First-principles data

GGA-PBEsol gives a sheet of Cr3Se4 a formation energy of -0.33 eV per atom. MACE-MPA-0 (machine-learned potential) gives MnCoSb<sub>4</sub> (P2/m, monoclinic) (ε_[100] = -2%, uniaxial) a volume of 21.3 Å³ per atom. PW91 predicts that B2 TiZn (Pm-3m, cubic) has a volume of 15.5 Å³ per atom. GGA-PBEsol gives Rh (Fm-3m, cubic) a bulk modulus of 297 GPa. Experimentally, it has a bulk modulus of 270.4 GPa (measurement temperature between 1 and 300 K). GGA-PBEsol predicts that NbMo (Cmmm) (+3% biaxial strain in the (100) plane, other dimensions held) has a lowest optical phonon at the zone centre (negative if imaginary) of 181.7 cm⁻¹. HSEsol predicts that ZnGa2S2Se2 (Cmm2) has a calculated band gap of 2.42 eV. PET-MAD-S 1.6 (machine-learned potential) gives ZrVSi2 (Pmmm) a shear modulus (Hill average) of 61.80 GPa, a Young's modulus (Hill average) of 159.9 GPa, a Poisson's ratio (Hill average) of 0.294, a longitudinal speed of sound in a polycrystal of 6.321 km/s, a transverse speed of sound in a polycrystal of 3.415 km/s and an elastic Debye temperature of 454.8 K. GGA-PBEsol gives NiAl (C2/m) (-2% biaxial strain in the (010) plane) a volume of 12.0 Å³ per atom. Experimentally, unstrained NiAl (Pm-3m) has a volume of 11.96 Å³/atom (diffraction). GGA-PBE predicts that a sheet of Bi<sub>2</sub>Te<sub>2</sub>Se (biaxially strained in plane by +2%) (remark: doubtful) has an electron affinity of 5.15 eV. PBE+D3(BJ) predicts that BiSb<sub>3</sub>Se<sub>3</sub>Te<sub>3</sub> (R3m, rhombohedral) (remark: doubtful: the gap is so narrow that the bands may be inverted) has a mean electron effective mass of 0.17 electron masses. GGA-PBE predicts that SrPtAs (P6<sub>3</sub>/mmc, hexagonal) (ε_[1-100] = -2.4%, uniaxial) has a lowest optical phonon at the zone centre (negative if imaginary) of 46.60 cm⁻¹. GGA-PBEsol gives Mn<sub>3</sub>Co<sub>3</sub>GaGe (P4mm, tetragonal) (ε_[001] = +2%, uniaxial) a lattice constant a of 3.779 Å, a lattice constant c of 6.409 Å, a density of 8.782 g/cm³, a mean distance to the nearest neighbour of 2.439 Å, a shortest distance from Co to its first shell of neighbours of 2.418 Å and a longest distance from Co to its first shell of neighbours of 2.674 Å. GGA-PBE gives Ti<sub>3</sub>VO<sub>8</sub> (Cm, monoclinic) (-1% (001) biaxial strain) a net magnetic moment of 0.08 μB per atom. r²SCAN predicts that body-centered cubic Th has a volume of 32.3 Å³ per atom. In the lab, it shows a volume of 34.71 Å³/atom (diffraction). GGA-PBEsol predicts that GeSi<sub>3</sub>C<sub>3</sub>Sn (Cm, monoclinic) (+3% strain along [100], no Poisson relaxation) has an energy relative to the unstrained cell of 10.92 meV/atom and a uniaxial stress, positive in tension of 8.366 GPa. PBE0@PBE gives MgSnO<sub>2</sub> (P4mm, tetragonal) a calculated band gap of 3.17 eV. LDA gives tetragonal zircon BiVO4 (I41/amd) (-2.4% uniaxial strain along [110]) a mean electron effective mass of 1.07 electron masses. GGA-PBE predicts that TaNbCN (Pmm2, orthorhombic) (-1.2% (010) biaxial strain) has a volume of 11.1 Å³ per atom. AM05 gives TiMnGa<sub>2</sub> (Cmmm, orthorhombic) a density of states within about 0.2 eV of the Fermi level of 0.659 states/eV per atom, a spin polarisation near the Fermi level of 4.41 % and a largest spin moment on one atom of 2.405 μB. MEAM (force field) gives MnFe<sub>4</sub>Co<sub>3</sub> (Cmm2, orthorhombic) (+1.5% (001) biaxial strain) an energy relative to the unstrained cell of 5.099 meV/atom and a mean in-plane stress, positive in tension of 4.579 GPa. GGA-PBE predicts that Lu<sub>2</sub>AsPO<sub>8</sub> (I-4m2, tetragonal) has a calculated smallest direct gap of 4.278 eV. GGA-PBE gives a sheet of TiSnSe<sub>4</sub> (biaxially strained in plane by -1.5%) a density of states within about 0.2 eV of the Fermi level of 0.210 states/eV per atom, an energy relative to the unstrained cell of 4.500 meV/atom and a mean in-plane stress, positive in tension of -1.174 N/m. GGA-PBEsol predicts that GeTiO3 (R-3) (-3% biaxial strain in the (0001) plane, other dimensions held) has a calculated smallest direct gap of 1.482 eV. r²SCAN gives ordered Ta<sub>0.5</sub>Nb<sub>0.5</sub>WAl<sub>6</sub> (Pmmm, orthorhombic) a density of states within about 0.4 eV of the Fermi level of 0.369 states/eV per atom. PBE+D3(BJ) predicts that ZnGeO<sub>3</sub> (R3m, rhombohedral) has a density of 5.204 g/cm³, a mean distance to the nearest neighbour of 1.932 Å, a lattice constant a of 3.106 Å, a lattice constant c of 21.31 Å and a mean distance from the Ge site to its 6 nearest neighbours of 2.011 Å. LDA gives ordered Hf<sub>0.5</sub>Zr<sub>0.5</sub> (Pm-3m, cubic) a formation energy of 0.09 eV per atom. GGA-PBE predicts that monoclinic AlNbO<sub>4</sub> (C2/m, monoclinic) (remark: doubtful) has a hole mass (harmonic mean over directions) of 3.100 m_e. PET-MAD-S 1.6 (machine-learned potential) predicts that ScTaH<sub>2</sub> (Pmmm, orthorhombic) has a formation energy of -0.31 eV per atom. GLLB-SC predicts that ordered Sn<sub>0.75</sub>Ge<sub>0.25</sub>O (Cm, monoclinic) (under 8 GPa) has a calculated smallest direct gap of 2.349 eV. GGA-PBEsol predicts that BaNi<sub>2</sub>As<sub>2</sub> (C2/m, monoclinic) (+2.4% (001) biaxial strain) has a strain normal to the (001) plane of -1.899 %. GFN1-xTB (tight binding) predicts that zinc-blende SiGe (F-43m) has a bulk modulus of 76 GPa. PBE+D3(BJ) predicts that MgBrI (P3m1, trigonal) (ε_[11-20] = +1.6%, uniaxial) has a lowest optical phonon at the zone centre (negative if imaginary) of 77.27 cm⁻¹.